First-principles data

crystal & space group & system & measured & method & remark & result \\
\hline
ordered Mg$_{0.25}$Cd$_{0.25}$Hg$_{0.5}$Se & I$\bar{4}$2m, #121 & +1.6% uniaxial strain along [100] & - & GW (G0W0@r²SCAN) & - & computed smallest direct gap 1.060 eV \\
SnZn4Se5 & Imm2 & - & - & DD-RSH-CAM+SOC & - & computed smallest direct gap 1.954 eV \\
Rb$_2$NaScCl$_6$ & Fm$\bar{3}$m, #225 & - & - & evGW0@r²SCAN & - & computed smallest direct gap 8.136 eV; median energy of the optical transitions 14.60 eV \\
KNa$_2$BN$_2$ & I4/mmm, #139 & - & - & PBEsol & - & computed smallest direct gap 2.299 eV \\
ordered Sr$_{0.5}$Ba$_{0.5}$CuAs & P$\bar{3}$m1, #164 & - & - & HSE06 & doubtful & computed smallest direct gap 0.878 eV \\
Na$_4$RaP$_2$ & R$\bar{3}$m, #166 & -2% uniaxial strain along [1-100] & - & N12-SX & - & computed smallest direct gap 1.401 eV; energy relative to the unstrained cell 2.089 meV/atom; uniaxial stress, positive in tension -1.301 GPa \\
SrPb$_2$O$_2$I$_2$ & C2/m, #12 & - & - & LDA & - & computed smallest direct gap 2.440 eV \\
ordered Mg$_{0.5}$Cd$_{0.25}$Zn$_{0.25}$O & I$\bar{4}$2m, #121 & - & - & LC-ωPBE & - & computed smallest direct gap 8.312 eV \\
γ-gallium monoselenide & - & +2.4% uniaxial strain along [1-100] & unstrained GaSe (R3m): band gap = 2.0 eV & r²SCANh & - & computed smallest direct gap 1.685 eV \\
AuAlS2 & C2/c & - & - & GW (G0W0@HSE06) & - & computed smallest direct gap 2.146 eV \\
Ga2AlN3 & I-4m2 & -1.6% uniaxial strain along [110] & Ga2AlN3 (alloy, P63mc): band gap = 4.09 eV (film, photoluminescence peak) & r2SCAN & - & computed smallest direct gap 2.873 eV \\
K$_4$NiSb$_2$S$_8$ & P$\bar{1}$, #2 & on the lattice of K4NiP2S8 & - & HISS+SOC & - & computed smallest direct gap 3.430 eV \\
MgO & Fm-3m & -2% uniaxial strain along [001] & unstrained MgO (Fm-3m): band gap = 7.7 eV (direct, optical) & HSE06 & - & computed smallest direct gap 6.678 eV \\
TiGeO$_4$ & I$\bar{4}$m2, #119 & -1.2% biaxial strain in the (001) plane & - & HSEsol & - & computed smallest direct gap 4.241 eV \\
Zn$_3$SnTe$_4$ & I$\bar{4}$2m, #121 & - & - & HSE06 & - & computed smallest direct gap 1.723 eV \\
RbCd$_4$P$_2$As & R$\bar{3}$m, #166 & +1.5% biaxial strain in the (0001) plane & - & r2SCAN & - & computed smallest direct gap 0.187 eV \\
AgGaGeSeS3 & P1 & on the lattice of NaGaGeSeS3 & - & r²SCAN+D3(BJ)-ATM & - & computed smallest direct gap 2.075 eV \\
RbLiSeO$_4$ & F$\bar{4}$3m, #216 & on the lattice of CsLiSeO4 & - & WC & - & computed smallest direct gap 3.918 eV \\
Al$_6$N$_5$P & P31m, #157 & -1.2% biaxial strain in the (0001) plane & - & HSE06 & - & computed smallest direct gap 4.494 eV \\
Ca$_2$BiBr & R$\bar{3}$m, #166 & - & - & MS0 & - & computed smallest direct gap 0.924 eV \\
Cs$_2$Na$_2$TiTe$_4$ & C222, #21 & - & - & SCAN & - & computed smallest direct gap 1.706 eV \\
CsTlIn2I4 & P2/m & +1% uniaxial strain along [010], other dimensions held & - & PBEsol & - & computed smallest direct gap 1.865 eV \\
Hg$_2$Cd$_4$S$_3$Se$_3$ & P3m1, #156 & on the lattice of Hg2Zn4S3Se3 & - & evGW0@PBEsol & - & computed smallest direct gap 0.903 eV \\
cubic boron monoarsenide & F$\bar{4}$3m, #216 & +0.8% uniaxial strain along [110] & unstrained BAs (zinc blende, F-43m): smallest direct gap = 4.12 eV (300 K, spectroscopic ellipsometry) & DD-RSH-CAM & - & computed smallest direct gap 4.024 eV \\
ordered HfS$_{1.25}$Te$_{0.75}$ & Pm, #6 & +0.8% uniaxial strain along [100] & - & MVS & - & computed smallest direct gap 0.466 eV \\
AlSiP & P3m1 & - & - & WC & - & computed smallest direct gap 1.845 eV \\
BaCa$_2$F$_6$ & Immm, #71 & on the lattice of BaPb2F6 & - & optB88-vdW & - & computed smallest direct gap 6.010 eV \\
K$_4$GaBr$_5$ & I4, #79 & +1% biaxial strain in the (001) plane & - & rSCAN & - & computed smallest direct gap 3.876 eV \\
GaAl4P2N3 & C2 & - & - & HISS+SOC & - & computed smallest direct gap 2.985 eV \\
Na$_2$PbI$_4$ & Cmmm, #65 & -1.2% biaxial strain in the (001) plane & - & WC & - & computed smallest direct gap 2.920 eV \\
ordered Sc$_{0.4}$In$_{0.2}$Al$_{0.4}$N & R3m, #160 & - & - & HSE06 & - & computed smallest direct gap 2.855 eV \\
LaTlOSe$_2$ & Aem2, #39 & - & - & HSE06 & - & computed smallest direct gap 1.622 eV \\